Calculated properties

Compound  Symmetry  Functional  Calculated VBM–CBM gap [eV]  experiment
C12H16BrFN2Pd  P-1  HSE06 hybrid DFT  4.4  -
AgCuCdGeSe4  I-4  HSE06 hybrid DFT  0.8  -
PbCr3S5  C2/m  HSE06 hybrid DFT  0.0  -
C12H11BrN2O2  P-1  HSE06 hybrid DFT  3.4  -
KTl2UCl6  C2/m  HSE06 hybrid DFT  2.0  -
V(C4O4)(OH)·3H2O  P-1  r2SCAN+U+rVV10  1.7  -
Na4ReO5  P-1  r2SCAN meta-GGA  0.5  -
YCuC  C2/m  HSE06 hybrid DFT  0.0  -
Cu5(SeO3)4Cl2  P21/c  HSE06 hybrid DFT  3.4  -
Ba3Sc4O9  R-3m  HSE06 hybrid DFT  5.0  -
Na2PbUSe4  P2/m  HSE06 hybrid DFT  1.9  -
defect chalcopyrite ZnIn2Te4  -  GW (G0W0@r2SCAN)  1.9  band gap 1.4 eV (roughly, a direct gap, at an unstated temperature, by optical absorption)